Comparing methods with experiment: lattice constant c

YGaI (P-3m1). Calculations give 11.47 Å with r2SCAN+D3(BJ). Experiment gives 11.434 Å (experimental cell quoted from ICSD 417149).

Mo2GaC MAX phase (P63/mmc). Calculations give 13.2 Å with PBE, 13.07 Å with PBEsol and 13.07 Å with r2SCAN. Measurements give 13.18 Å (MAX phase).

4H-CdI2. Calculations give 13.81 Å with r2SCAN+D3(BJ), 13.62 Å with PBE+D3(BJ) and 13.62 Å with rVV10. Experiment gives 13.67 Å (Cd(OH)Cl type (C27)) and 13.72 Å.

xenotime-type ScAsO4. Calculations give 6.144 Å with r2SCAN, 6.188 Å with PBE, 6.128 Å with HSE06 and 6.132 Å with PBEsol. In the lab it is 6.113 Å (zircon) and 6.112 Å (zircon type).

D022 TaAl3 (I4/mmm). Calculations give 8.526 Å with PBE0, 8.533 Å with vdW-DF3-opt2, 8.502 Å with PBEsol, 8.568 Å with PBE and 8.44 Å with LDA. Experiment gives 8.553 Å (diffraction), 8.56 Å (DO22), 8.536 Å (tetragonal) and 8.535 Å (D022).

hexagonal antiperovskite Ba3NSb (P63/mmc). Calculations give 6.663 Å with HSE06, 6.673 Å with r2SCAN and 6.698 Å with PBE. Experiment gives 6.643 Å (2H, BaNiO3 type) and 6.644 Å (Guinier powder XRD).

SrCu2Ge2 (I4/mmm). Calculations give 10.16 Å with PBEsol and 10.2 Å with r2SCAN. Experiment gives 10.31 Å.

Mn2Ga5 (P4/mbm). Calculations give 2.693 Å with r2SCAN and 2.648 Å with PBEsol. Measurements give 2.694 Å (Mn2Hg5 type) and 2.709 Å (293 K, diffraction).

FeNiN (P4/mmm). Calculations give 3.724 Å with PBE. Experiment gives 3.713 Å (filled-up AuCu I type (tP3)) and 3.71 Å (powder).

NaRhO2 (R-3m). Calculations give 15.5 Å with PBE. Measurements give 15.527 Å (diffraction).

Dy2Co7B3 (P6/mmm). Calculations give 12.74 Å with PBE. Measurements give 12.84 Å (298 K).

Cr2B (I4/mcm). Calculations give 4.233 Å with PBEsol and 4.244 Å with r2SCAN. In the lab it is 4.316 Å (C16) and 4.32 Å (CuAl2 type).

Sc7BCl12 (R-3). Calculations give 8.901 Å with r2SCAN. Measurements give 8.899 Å (diffraction).

Ti5AlSn2 (I4/mcm). Calculations give 5.18 Å with r2SCAN. In the lab it is 5.242 Å and 5.262 Å (powder, X-ray Rietveld refinement).

Pt2Te3 (R-3m). Calculations give 50.45 Å with PBEsol, 49.94 Å with PBE+D3(BJ), 53.06 Å with r2SCAN and 51.23 Å with r2SCAN+D3(BJ). In the lab it is 50.89 Å (rhombohedral, hexagonal axes).

CsVBr3 (P63/mmc). Calculations give 6.396 Å with PBEsol. Measurements give 6.32 Å (CsNiCl3 type).